DFT results

Calculations on PtPdNi₂Si₄ [No. 6] ([010] axis strained uniaxially by +2.25%) with DFT-PBEsol yield a V/N of 13 A^3/atom.
Calculations on NiTaNbMo₃ [No. 35] with PET-OMat-S (machine-learned potential) yield a V/N of 16 A^3/atom.
With DFT-PBEsol, we obtain for InAlAsP [No. 25] (-3% equibiaxial strain in (001)) a cell parameter a of 3.945 angstrom, a cell length b of 3.969 angstrom, a cell length c of 5.951 angstrom, a crystallographic density Dx of 4.414 g cm⁻³, a mean NN distance of 2.427 angstrom and a minimum first-shell coordination distance d_min of As of 2.437 angstrom.
With DFT (r2SCAN), we obtain for ordered Cd₀.₅Hg₀.₅Se [No. 160] (-1% equibiaxial strain in (0001)) a strain energy Es of 1.661 meV atom⁻¹ and a mean in-plane stress σ∥ (positive = tensile) of -0.846 GPa.
With DFT-PBEsol, we obtain for MgSn₂O₅ [No. 63] ([010] axis strained uniaxially by +1%) a strain energy Es of 0.782 meV atom⁻¹ and a tension-positive uniaxial stress of 2.034 GPa.
With TPSS, we obtain for W₂MoO₉ [No. 65] (remark: doubtful: the gap is so narrow that the bands may be inverted) a mh* (harmonic average over directions) of 1.860 m_0.
Calculations on GaAl₂F₉ [No. 123] ([110] axis strained uniaxially by -1.5%) with PBE0@PBE yield a calculated band gap of 8.3 eV.
With DFT (r2SCAN), we obtain for Zn₂SiGeP₄ [No. 7] (+1.2% equibiaxial strain in (010)) a V/N of 20 A^3/atom.
Calculations on In₂AlAs₃ [No. 119] (uniaxial strain ∥ [110]: -3%, transverse dimensions constant) with HSE06@PBE yield a calculated band gap of 1.0 eV.
With PBEsol+D3, we obtain for a free-standing 2D crystal of ordered In₀.₅Ga₀.₅Te (remark: doubtful) a conduction band minimum below the vacuum level of 3.8 eV.
Calculations on α-Ti [P63/mmc] (+1.6% biaxial strain in the (0001) plane) with DFT-PBE (remark: without LO-TO splitting) yield a top zone-centre optical mode of 193 1/cm.
With DFT-PBEsol, we obtain for Ba₈As₄OH₂ [No. 139] a cell length c of 35.50 angstrom, a crystallographic density Dx of 5.276 g cm⁻³ and a mean NN distance of 2.800 angstrom.
Calculations on BN [F-43m] (+1.5% uniaxial strain along [111]) with DFT-PBEsol yield a strain energy Es of 3.566 meV atom⁻¹ and a tension-positive uniaxial stress of 14.14 GPa.
Calculations on thorianite (ThO₂) (-2% equibiaxial strain in (001)) with DFT (r2SCAN) yield a lowest zone-centre optic mode frequency (negative when imaginary) of 290.5 1/cm, a mean clamped-ion dielectric constant of 4.535, a n∞ (orientational average) of 2.130 and an optical birefringence (extraordinary minus ordinary) of 0.035. In experiments on unstrained ThO2 (Fm-3m), the electronic permittivity is 4.3 (square of refractive index above lattice frequencies). In experiments on unstrained ThO2 (thorianite, Fm-3m), the refractive index is 2.2 (at 589 nm).
With PET-OMat-S (machine-learned potential), we obtain for La2NiZnAs4 [P-4m2] (at 4 GPa) a V/N of 20 A^3/atom.
With PET-OMAD-S (machine-learned potential), we obtain for Li₂AuAgSn₂ [No. 187] (+1% equibiaxial strain in (0001)) a V/N of 19 A^3/atom.
With GFN1-xTB (tight binding), we obtain for GeCSi₆ [No. 146] (-3% equibiaxial strain in (0001)) an electronic DOS in a window of about ±0.2 eV centered on the Fermi energy of 0.268 states/eV per atom, a strain energy Es of 13.79 meV atom⁻¹ and a mean in-plane stress σ∥ (positive = tensile) of -4.077 GPa.
With DFT-PBEsol, we obtain for a free-standing 2D crystal of GeBrI an average in-plane Young's modulus of the sheet of 24.96 N/m.
With DFT (r2SCAN), we obtain for MoAu₇ [No. 225] a magnetization M of 0.5 μB/atom.
Calculations on MoN [P63/mmc] (-0.8% biaxial strain in the (0001) plane) with DFT-PBE yield an ε⊥ (normal to the (0001) plane) of 0.443 %.
With DFT-PBEsol, we obtain for BaHg₂As₂ [No. 139] ([110] axis strained uniaxially by -1.2%) a V/N of 25 A^3/atom.
With DFT-PBE, we obtain for NiMn2SnO6 [R3] a magnetization M of 0.6 μB/atom.
With MACE-MPA-0+D3(BJ) (machine-learned potential), we obtain for ordered In₀.₅Ga₀.₅S [No. 187] a polycrystalline shear modulus in the Voigt-Reuss-Hill approximation of 22.23 GPa, a VRH-averaged elastic modulus E of 55.58 GPa, an elastic constant C11 of 87.47 GPa, an elastic constant C12 of 30.80 GPa, an elastic constant C13 of 8.24 GPa and an elastic constant C33 of 70.61 GPa.
Calculations on ScBiO₃ [No. 161] with DFT-PBE yield a V/N of 14 A^3/atom. Measurements on ScBiO3 (C2) find a volume of 13.73 Å³/atom (diffraction).
With PET-OMat-S (machine-learned potential), we obtain for ZrCr₃B₂ [No. 191] a V/N of 11 A^3/atom.
Calculations on CsK₂Ni₃F₉ [No. 166] with PBE+U yield a cell parameter a of 5.996 angstrom and a cell length c of 22.37 angstrom.
With HSEsol, we obtain for Sn2GeSe6 [P-31m] a calculated band gap of 0.7 eV.
With PET-OMAD-S+D3(BJ) (machine-learned potential), we obtain for CdPTe₃ [No. 12] ([100] axis strained uniaxially by -0.75%) a V/N of 27 A^3/atom.
Calculations on FeCo2 [C2/m] with DFT-PBEsol yield a cell parameter a of 10.83 angstrom, a cell length b of 2.468 angstrom, a cell length c of 4.927 angstrom, a crystallographic density Dx of 9.007 g cm⁻³, a mean NN distance of 2.432 angstrom and a β (conventional cell) of 103.4 degrees.
Calculations on AuCuSn₂ [No. 12] (uniaxial strain ∥ [001]: -3%, transverse dimensions constant) with DFT-PBE yield an electronic DOS in a window of about ±0.4 eV centered on the Fermi energy of 0.364 states/eV per atom and a tension-positive uniaxial stress of -4.919 GPa.
Calculations on Ga2SeS [R3m] with PBE+D3(BJ) yield a V/N of 23 A^3/atom.
With DFT-PBEsol, we obtain for Ag₃Cd [No. 194] ([0001] axis strained uniaxially by -0.75%) a calculated band gap of 0.0 eV.